First-principles data

CHfNTi [P4/mmm]; DFT (PBEsol); atomic volume 10.8 A^3/atom
TaTiRu2 [P4/mmm]; DFT (PBE); density of states within about 0.2 eV of the Fermi energy 0.822 states/eV per atom; mean magnitude of the group velocity on the Fermi surface 3.251 10⁵ m/s
CN2NbTa2 [P3m1]; DFT (r2SCAN); resistivity ρ at 300 K 21.8 μΩ-cm
Ge3Si [P-4m2], +3% uniaxial strain along [001]; MS2; strain energy 6.788 meV/atom; uniaxial stress σ (positive in tension) 3.388 GPa
BeS3Zn2 [P3m1]; DFT (PBEsol); mh* (harmonic average over directions) 0.432 mₑ; Hill shear modulus 40.09 GPa; isotropic Young's modulus in the Voigt–Reuss–Hill (VRH) scheme 103.7 GPa; stiffness matrix element C11 140.5 GPa; stiffness matrix element C12 55.29 GPa
Al2Ca3Si2 [Immm]; DFT (r2SCAN); atomic volume 24.5 A^3/atom; vs observed: volume = 23.85 Å³/atom (diffraction)
potassium fluoride (KF) [Fm-3m]; DFT (PBEsol); polycrystalline longitudinal sound velocity 4.749 km s⁻¹; polycrystalline shear wave velocity 2.659 km s⁻¹; Debye temperature ΘD from the average sound velocity 331.9 K; vs observed: longitudinal speed of sound = 4.64 km/s (at 298 K), transverse speed of sound = 2.548 km/s (NaCl structure, polycrystal, derived from elastic constants and density, VRH average), Debye temperature = 336 K (from elastic constants at 4.2 K)
fluorite-type SnO2 [Fm-3m]; DFT (PBEsol); lowest zone-centre optic mode frequency (negative when imaginary) 311.4 cm^-1
A15 IrV3; DFT (PBEsol) (remark: without LO-TO splitting); ω_max(Γ) 334 cm^-1
MgIn2S4 [Fd-3m]; PET-MAD-S 1.6 (machine-learned potential); atomic volume 22.5 A^3/atom; vs observed: volume = 21.80 Å³/atom (diffraction)
cubic potassium tantalum oxide, at 4 GPa; WC; calculated minimum direct energy gap 2.780 eV; vs observed: KTaO3 (Pm-3m) at ambient pressure: smallest direct gap = 4.35 eV (single crystal, spectroscopic ellipsometry)
AlMoTiW [F-43m]; EAM (force field); atomic volume 17.0 A^3/atom
ε-zirconium(II) hydride, at 15 GPa; DFT (r2SCAN); density of states within about 0.2 eV of the Fermi energy 0.159 states/eV per atom; mean magnitude of the group velocity on the Fermi surface 5.246 10⁵ m/s
GaBP2 [P3m1]; DFT-LDA; atomic volume 15.5 A^3/atom
cristobalite-type boron arsenate, at 5 GPa; DFT (PBEsol) (remark: doubtful); mh* (harmonic average over directions) 2.936 mₑ
dipotassium sulfide (K2S) [Fm-3m]; DFT (PBEsol); VRH Poisson's ratio 0.290; polycrystalline longitudinal sound velocity 4.277 km s⁻¹; polycrystalline shear wave velocity 2.326 km s⁻¹; Debye temperature ΘD from the average sound velocity 242.0 K